Calculated properties

With HSE06, we obtain for the (11-20) facet of Al2NP in P3m1, trigonal (15.7 Å thick film) an ionization potential of 5.40 eV. Calculations on a two-dimensional crystal of MoSeTe in Pmma, orthorhombic (1 layer thick) with PBE+D3(BJ) yield an ionization potential of 4.98 eV. With r²SCAN, we obtain for the (11-20) facet of Pb4S2SeTe in R3m, rhombohedral (6.6 Å thick film) an ionization potential of 4.75 eV. With r²SCAN, we obtain for the (10-10) surface of lonsdaleite (C) in P63/mmc (4.4 Å film, hydrogen-capped) an ionization potential of 3.68 eV. Calculations on a two-dimensional crystal of WSeS in C2/m, monoclinic (2-layer) with PBE+D3(BJ) yield an ionization potential of 5.04 eV. With WC, we obtain for the (010) facet of Au2S3 in Fdd2, orthorhombic (10.6 Å thick film) an ionization potential of 5.20 eV. With PBE, we obtain for the (110) facet of zinc-blende BiIn (4.8 Å thick film) an ionization potential of 4.41 eV. With PBE, we obtain for a two-dimensional crystal of Ga2Al4Te3Se3 (remark: doubtful) an ionization potential of 5.29 eV. With r²SCAN, we obtain for the (100) facet of PbFCl-type LaOCl (8.3 Å thick film) an ionization potential of 6.00 eV. Calculations on the (11-20) facet of Al3As2Sb in P3m1, trigonal (4.1 Å thick film) with PBEsol yield an ionization potential of 5.48 eV. Calculations on a neutral vacant N site in a sheet of AlN (32-atom supercell) with HSE03 yield an ionization potential of 2.80 eV. In experiments on SiO2 (amorphous), the ionisation energy is 9.4 eV. Calculations on the (0001) facet of α-quartz SiO2 (5.5 Å thick film) with RPBE yield an ionization potential of 8.20 eV. Calculations on the (100) facet of t-ZrO2 (5.4 Å thick film) with revPBE yield an ionization potential of 4.80 eV. Calculations on a two-dimensional crystal of SiP2 in Pbam, orthorhombic (3-layer) with PBE+D3(BJ) yield an ionization potential of 5.12 eV. Calculations on the (001) facet of rutile HfO2 (6.4 Å thick film) with HSE06@PBE yield an ionization potential of 7.68 eV. With revPBE+D3(BJ), we obtain for a two-dimensional crystal of CdCl2 in R-3m, rhombohedral (3-layer) an ionization potential of 7.90 eV. Calculations on a (001) film of RbF (about 11 Å thick, with K for the outermost Rb) with LDA yield an ionization potential of 6.48 eV. With HSE06@PBE, we obtain for the (100) facet of AlGaN2 in Pmn21, orthorhombic (9.5 Å thick film) an ionization potential of 6.77 eV. With PBEsol+D3, we obtain for the (001) facet of CdO in P42/mnm, tetragonal (5.4 Å thick film) an ionization potential of 5.18 eV. With HSE06, we obtain for the (100) facet of AlGa4Sb5 in Imm2, orthorhombic (4.3 Å thick film) an ionization potential of 5.33 eV. As measured, the (001) surface of TiO2 (P42/mnm) has an ionisation energy of 7.57 eV (single crystal, (001) face, UPS work function plus XPS valence-band edge). With r²SCAN, we obtain for the (001) facet of rutile TiO2 in P42/mnm, tetragonal (4.4 Å thick film) an ionization potential of 5.62 eV. Calculations on a two-dimensional crystal of AlBN2 with HSE06 yield an ionization potential of 6.16 eV. Measurements on GaSe (phase not stated) find an ionisation energy of 5.4 eV. Calculations on a two-dimensional crystal of γ-GaSe in R3m, rhombohedral (1 layer thick) with PBEsol+D3+SOC yield an ionization potential of 5.79 eV. With HSE06, we obtain for the (001) facet of orthorhombic CaCl2 in Pnnm, orthorhombic (6.2 Å thick film) an ionization potential of 7.42 eV. With WC, we obtain for the (11-20) surface of Ga3AlN4 in P3m1 (6.4 Å film) an ionization potential of 5.94 eV. Calculations on the (11-20) facet of SnSiGe2 in R3m, rhombohedral (6.3 Å layer with hydrogen surface passivation) with PBE yield an ionization potential of 4.74 eV. With LDA, we obtain for a sheet of InGaS2 in R3m (4 layers) (remark: doubtful) an ionization potential of 6.40 eV. With HSE06, we obtain for a sheet of W3S5Se in Cm (2 layers) (remark: doubtful) an ionization potential of 5.35 eV. Calculations on the (11-20) facet of wurtzite MgTe in P63mc, hexagonal (6.8 Å thick film) with HSE06 yield an ionization potential of 6.35 eV. Calculations on the (100) facet of PbFCl-type BaFI (6.9 Å thick film) with PBEsol yield an ionization potential of 4.83 eV. Calculations on neutral antisite Te on the Se sublattice (3-fold site) in a sheet of GeSb2Se2Te2 (28-atom supercell) with PBE (remark: doubtful) yield an ionization potential of 5.54 eV. With PBEsol, we obtain for the (010) facet of SnSiO4 in P21/c, monoclinic (4.6 Å thick film) an ionization potential of 8.11 eV.